When LiCu2VSeS3 in Cm is calculated with PET-OMat-S (machine-learned potential), the volume is 22 Å³/atom.
We ran HSE06 hybrid DFT on Ba3As2P4N8O6 in P-1 and found that its volume is 14 Å³/atom.
We ran DFT (PBEsol) on ZnHgSi2O6 in R3 and found that its volume is 9 Å³/atom.
We ran r2SCAN meta-GGA on Ca2YCu3 in P4/mmm and found that its volume is 22 Å³/atom.
When Hg4CdSe2Te3 in Imm2 (biaxial ε_∥ = -1%, (010) plane) is calculated with PET-OMat-S (machine-learned potential), the volume is 34 Å³/atom.
As measured, unstrained Ta3AlC2 (P63/mmc) has a volume of 13.18 Å³/atom (293 K, diffraction). When Ta3AlC2 MAX phase (under uniaxial strain of +1.5% in the [0001] direction) is calculated with DFT (PBEsol), the volume is 13 Å³/atom.
When Hf2ZrTiN4 in Pmmm is calculated with HSE06 hybrid DFT, the volume is 11 Å³/atom.
We ran HISS+SOC on TiRhAl4 in Cmmm and found that its volume is 18 Å³/atom.
When Ti4Pt4In2BiSb in I-4 is calculated with r2SCAN meta-GGA, the volume is 20 Å³/atom.
When In4Ga3P3As4 in R3m is calculated with DFT (PBEsol), the volume is 25 Å³/atom.
In the lab, CuInTe2 (I-42d) shows a volume of 29.33 Å³/atom (diffraction). We ran HSE06 hybrid DFT on CuInTe2 in I-42d and found that its volume is 31 Å³/atom.
When AuPt2Zn in I-4m2 is calculated with DFT (PBEsol), the volume is 15 Å³/atom.
When Mg4IrAuSn2 in P-6m2 is calculated with r2SCAN meta-GGA, the volume is 20 Å³/atom.
When Mg3HgSe4 in Cmmm is calculated with DFT (PBEsol), the volume is 21 Å³/atom.
When SnGeO2 in P4mm (biaxial ε_∥ = -1.5%, (001) plane) is calculated with r2SCAN+rVV10, the volume is 15 Å³/atom.
We ran HISS on Mo2ZrN in Cmmm and found that its volume is 14 Å³/atom.
We ran MACE-MPA-0 (machine-learned potential) on MgZr2In in Fmmm and found that its volume is 22 Å³/atom.
We ran WC on Ga2AsSb in P3m1 and found that its volume is 26 Å³/atom.
When Ta3Rh in Pm-3n is calculated with r2SCAN meta-GGA, the volume is 17 Å³/atom.
When PbF2 (Fm-3m) is measured, the volume is 18.02 Å³/atom (diffraction). When cubic PbF2 is calculated with rMS-RPBEl, the volume is 18 Å³/atom.
When Cu2CdSnS2Se2 in Fmm2 is calculated with DFT (PBEsol), the volume is 22 Å³/atom.
We ran EAM (force field) on Au2Cu in P4/nmm and found that its volume is 15 Å³/atom.
When Sr3OS2 in P-3m1 is calculated with HSE06 hybrid DFT, the volume is 24 Å³/atom.
When Ag2InAlS2Se2 in C2 is calculated with DFT (PBEsol), the volume is 24 Å³/atom.
We ran DFT-LDA on Ge5SSeTe3 in Cm (biaxial ε_∥ = -1%, (001) plane) and found that its volume is 23 Å³/atom.
When RuPt in P-3m1 is calculated with PET-OMat-S (machine-learned potential), the volume is 15 Å³/atom.
When 2H-NbS2 (under uniaxial strain of +1% in the [11-20] direction) is calculated with GFN1-xTB (tight binding) (remark: doubtful: it relaxed to a cell whose proportions differ from the given one's by over 8%), the volume is 16 Å³/atom.
In experiments on Ba2P2O7 (Pnma), the volume is 16.36 Å³/atom (296 K, diffraction). We ran DFT (PBEsol) on Ba2P2O7 in C2/m and found that its volume is 17 Å³/atom.
When V2S3 in R-3c is calculated with DFT (PBEsol), the volume is 15 Å³/atom.
When CaCd2C3N6 in C2/m is calculated with r2SCAN meta-GGA, the volume is 14 Å³/atom.
When Y2TeSe in P4mm is calculated with optB88-vdW, the volume is 27 Å³/atom.
When Pb5Se4Te in R3m is calculated with r2SCAN-L, the volume is 33 Å³/atom.